C8H9NOS (P-1): theory against experiment

Volume: measured: 10.35 Å³/atom (223 K, diffraction) | calculated: r2SCAN+rVV10 9.6 Å³/atom; rVV10 9.696 Å³/atom; HSE06+D3 10.01 Å³/atom; r2SCAN+D3(BJ) 9.67 Å³/atom